pyrochlore Gd2Ti2O7 | HSE06 | ΔE_f -3.4 eV atom⁻¹ [experiment: formation enthalpy -3823 kJ/mol (high-temperature oxide melt solution calorimetry)]
NiGa2 (Fm-3m) | r2SCAN | ΔE_f -0.3 eV atom⁻¹
Sm2Pd4Ga3 (Cmce) | r2SCAN | ΔE_f -0.9 eV atom⁻¹
Sr7ZnZr8(BO3)16 (P1, triclinic), ISPIN = 1 | r2SCAN0 | ΔE_f -3.2 eV atom⁻¹
LiZr8Nb7C16 (lithium zirconium niobium carbide) (P-1, triclinic) | r2SCAN | ΔE_f -0.7 eV atom⁻¹
B20 CoSi (P213, cubic) | r2SCAN+rVV10 | ΔE_f -0.5 eV atom⁻¹ [experiment: formation enthalpy -95.9 kJ/mol, or -0.497 eV/atom (298 K)]
ZnMoO4 (C2/m) | r2SCAN+U+rVV10 | ΔE_f -1.9 eV atom⁻¹ [experiment: ZnMoO4 (P-1): formation enthalpy -1139.7 kJ/mol]
Cr3AlC2 MAX phase | PBEsol | ΔE_f -0.1 eV atom⁻¹
CaMn(CO3)2 (R-3, rhombohedral) | r2SCAN+rVV10 | ΔE_f -2.1 eV atom⁻¹
Ba2PdO3 (Immm) | r2SCAN | ΔE_f -2.2 eV atom⁻¹
TlZnAsO4 (P21, monoclinic) | r2SCAN+rVV10 | ΔE_f -1.5 eV atom⁻¹
In2SnTe (P-4m2) | r2SCAN | ΔE_f -0.2 eV atom⁻¹
V3O7(OH) (P21/m, monoclinic) | r2SCAN+rVV10 | ΔE_f -2.3 eV atom⁻¹
Pd4Cu5Si (P-1) | r2SCAN | ΔE_f -0.3 eV atom⁻¹
Ga2Sb2Te5 (P-3m1, trigonal) | rev-vdW-DF2 | ΔE_f -0.1 eV atom⁻¹
CoSi3P3 (P21) | r2SCAN+rVV10 | ΔE_f -0.3 eV atom⁻¹
intermetallic SrPd3Cu2 (P6/mmm, hexagonal) | r2SCAN+rVV10 | ΔE_f -0.4 eV atom⁻¹
Mn7Si3O14 (P21, monoclinic) | r2SCAN | ΔE_f -2.3 eV atom⁻¹
intermetallic Zr6PtPb2 (P-62m, hexagonal) | r2SCAN+rVV10 | ΔE_f -0.5 eV atom⁻¹
YTiSi (yttrium titanium silicide) (P4/nmm, tetragonal), ISPIN = 1 | r2SCAN+rVV10 | ΔE_f -0.7 eV atom⁻¹
CuPS (Pnma, orthorhombic) | r2SCAN | ΔE_f -0.3 eV atom⁻¹
Ni3Ge4 (nickel germanide) (C2/m, monoclinic) | r2SCAN | ΔE_f -0.2 eV atom⁻¹
intermetallic U3Ni3Bi4 (I-43d, cubic) | r2SCAN | ΔE_f -0.4 eV atom⁻¹
Sr7Pd24ZrO32 (strontium palladium zirconium oxide) (Im-3, cubic) | r2SCAN | ΔE_f -1.3 eV atom⁻¹
CdI (cadmium iodide) (P-3m1, trigonal) | rev-vdW-DF2 | ΔE_f -0.4 eV atom⁻¹
intermetallic LaHg2 (P6/mmm, hexagonal) | r2SCAN+D4 | ΔE_f -0.6 eV atom⁻¹
Li2ZnF4 (lithium zinc fluoride) (P4122, tetragonal) | PBE0 | ΔE_f -2.8 eV atom⁻¹
InSb2Te4 (R-3m, rhombohedral) | r2SCAN+rVV10 | ΔE_f -0.2 eV atom⁻¹
Pb (Fm-3m) | r2SCAN+rVV10 | ΔE_f 0.0 eV atom⁻¹
NiPtSi (nickel platinum silicide) (Pnma, orthorhombic) | r2SCAN | ΔE_f -0.5 eV atom⁻¹
intermetallic Zr3NiGa3 (C2/m, monoclinic) | r2SCAN | ΔE_f -0.7 eV atom⁻¹
alluaudite-type NaMnFe2(PO4)3 | r2SCAN+U | ΔE_f -2.3 eV atom⁻¹